Simulation summary

Q: What does HSEsol give for orthorhombic tin monosulfide (Pnma, orthorhombic)?
A: The ΔH$_f$ is -0.47 eV per atom.
Measurements on it find a formation enthalpy of -100 kJ/mol (298 K).

Task: estimate the r2SCAN result for the (1-10) surface plane of triclinic Rb$_3$As$_4$OCl$_6$F$_7$ (P1, triclinic).
Answer: surface formation energy 0.09 J/m2

Task: estimate the HSE06 result for Cs2CdSnTe4 (C2/c).
Answer: ΔH$_f$ -0.79 eV per atom

Q: What does r2SCAN+rVV10 give for the (10-11) surface plane of hexagonal Mg$_2$TeSe (P6$_3$/mmc, hexagonal) (remark: may be polar)?
A: The surface formation energy is 0.81 J/m2.

Q: What does PBEsol give for MoTc2Si (P4/mmm)?
A: The bulk modulus is 281 GPa.

Task: estimate the Eliashberg theory (on r2SCAN's linear response, with PBEsol's spin-orbit correction) result for tetragonal TaNb$_5$Sn$_2$ (P4$_2$/mcm, tetragonal).
Answer: Sommerfeld coefficient γ (r2SCAN, SOC-corrected where applicable) 58.89 mJ/(mol K²), anisotropic Eliashberg T$_c$ (r2SCAN, with any spin-orbit correction) 18.1 K, electron-phonon coupling constant 1.58, isotropic Migdal–Eliashberg critical temperature 17.6 K, r2SCAN Fermi-surface spread of the superconducting gap Δ$_k$, including any spin-orbit correction 36 % and clean-limit λ$_L$ (r2SCAN, SOC-corrected where applicable) 105 nm

Task: estimate the r2SCAN result for triclinic HgBe$_4$I$_{10}$ (P1, triclinic).
Answer: net magnetization 0.00 Bohr magnetons per atom

Q: What does Boltzmann equation in r2SCAN give for tetragonal aluminum tantalate (I4$_1$md, tetragonal) (temperature: 300)?
A: The orientation-averaged phonon thermal conductivity at 300 K from r²SCAN Boltzmann transport calculations is 10.91 W/(m K), the lowest directional κ$_L$ at 300 K (r2SCAN, phonon BTE) is 10.66 W/(m K), the κ$_L$,max/κ$_L$,min at 300 K (r2SCAN, BTE) is 1.04, the mean relative spectral width of the phonon modes at 300 K from Boltzmann transport theory at the r²SCAN level is 1.88 % and the Wigner coherence term as a fraction of the total lattice thermal conductivity at 300 K (r2SCAN, Boltzmann transport) is 4.37 %.
Experimentally, AlTaO4 (C2/m) has a thermal conductivity of 3.9 W/(m K) (polycrystal, 94.5% dense, 298 K, laser flash with DSC heat capacity).

Task: estimate the phonons at Γ and the response to a field (r2SCAN) result for orthorhombic Zn$_2$AsP (Pca2$_1$, orthorhombic) (temperature: 600, bands: hse06, carriers: electrons, doping: 19).
Answer: AMSET input static dielectric constant ε$_0$ 20.8 and effective polar phonon frequency in energy units 23 meV

Task: estimate the HSE06 result for hexagonal Cs$_2$ZnPb (P6$_3$/mmc, hexagonal).
Answer: density 3.77 g/cm3 and energy above the convex hull of competing phases 87 meV atom⁻¹

Q: What does r2SCAN give for triclinic ZnTaO$_3$ (P-1, triclinic)?
A: The bulk modulus is 161 GPa.

Q: What does r2SCAN give for the (100) surface of WO3 (Fd-3m)?
A: The surface formation energy is 0.56 J/m2.

Q: What does r2SCAN+rVV10 give for CsNdO2 (P63/mmc) (remark: 4f moments left out)?
A: The net magnetization is 0.00 Bohr magnetons per atom.

Q: What does r2SCAN give for orthorhombic Lu$_2$Ir$_5$InB$_2$ (Cmmm, orthorhombic)?
A: The modulus of elasticity in shear is 79 GPa and the Young modulus is 210 GPa.

Q: What does r2SCAN give for rhombohedral MgTi$_4$O$_3$ (R-3m, rhombohedral)?
A: The density is 4.80 g/cm3, the cohesive energy of the solid is 5.82 eV per atom and the density of states at the Fermi level is 0.271 per eV per atom.

Task: estimate the r2SCANh result for monoclinic Ca$_3$HgTi$_4$O$_{12}$ (P2$_1$/m, monoclinic).
Answer: net magnetization 0.00 Bohr magnetons per atom

Q: What does r2SCAN give for trigonal Mn$_3$Ni$_2$Cu (P-3m1, trigonal)?
A: The net magnetization is 2.17 Bohr magnetons per atom.

Task: estimate the r2SCAN+rVV10 result for monoclinic NaNO (P2$_1$/c, monoclinic).
Answer: bulk modulus 50 GPa

Q: What does r2SCAN+rVV10 give for tetragonal SrPbTi$_2$O$_6$ (I4mm, tetragonal)?
A: The density is 6.67 g/cm3, the energy above the convex hull of competing phases is 6 meV atom⁻¹ and the cohesive energy of the solid is 6.26 eV per atom.

Task: estimate the r2SCAN+rVV10, harmonic result for cubic cadmium telluride (Pa-3, cubic) (element: Te).
Answer: lowest zone-centre optical mode frequency calculated with r2SCAN (negative if imaginary) 33 1/cm, frequency of the top phonon branch at Γ at the r2SCAN level, ignoring LO-TO splitting 153 1/cm, lowest cell-doubling phonon frequency (r2SCAN, negative if imaginary) 28 1/cm, phonon ω$_{min}$ (r2SCAN, negative if imaginary, else 0) 0 1/cm, highest lattice vibrational frequency from the r2SCAN meta-GGA 160 1/cm and avg. phonon freq. (DFT, r2SCAN) 99 1/cm
Experimentally, CdTe (F-43m) has a highest zone-centre phonon of 141 cm⁻¹ (Raman scattering).

Task: estimate the r2SCAN result for tetragonal V$_5$MoSi$_2$ (P-4m2, tetragonal).
Answer: ΔH$_f$ -0.51 eV per atom

Q: What does r2SCAN+rVV10 give for hexagonal Sc$_6$OsTe$_2$ (P-62m, hexagonal)?
A: The cell volume per atom is 22.0 Å³ per atom.
When it is measured, the volume is 21.63 Å³/atom (diffraction).

Q: What does r2SCANh give for cubic ThZr$_2$N$_4$ (Fd-3m, cubic)?
A: The calculated band gap is 1.40 eV.

Task: estimate the r2SCAN+rVV10 result for the (0001) surface of WBSe3 (R3m).
Answer: surface formation energy 0.17 J/m2

Task: estimate the r2SCAN result for rhombohedral IrAlSi$_6$ (R-3, rhombohedral).
Answer: cell volume per atom 16.2 Å³ per atom

Q: What does r2SCAN give for tetragonal Sr$_2$Nd$_4$Y$_2$Bi$_4$O$_6$Te (I4/mmm, tetragonal)?
A: The reflectivity at 633 nm is 43 %, the difference in reflectivity between polarization directions at a wavelength of 633 nm is 25 points and the a* minus b* in the CIE L*a*b* colour space is 38.

Task: estimate the r2SCAN result for tetragonal Zn$_2$In$_3$Sn (P-4m2, tetragonal).
Answer: cell volume per atom 23.7 Å³ per atom

Task: estimate the r2SCAN result for orthorhombic BaMgSiS$_4$ (Ama2, orthorhombic).
Answer: ΔH$_f$ -1.60 eV per atom

Q: What does r2SCAN give for monoclinic lutetium oxysulfate (C2/c, monoclinic)?
A: The modulus of elasticity in shear is 54 GPa and the Young modulus is 144 GPa.

Q: What does HSE06 give for CsYMnS3 (Cmcm)?
A: The calculated band gap is 3.13 eV.

Q: What does r2SCAN give for SmAc3Be4O10 (P1) (remark: without LO-TO splitting)?
A: The top zone-centre optical mode is 860 1/cm.

Task: estimate the HSE06 result for tetragonal RhIrTeO$_6$ (P4$_2$nm, tetragonal).
Answer: cell volume per atom 10.8 Å³ per atom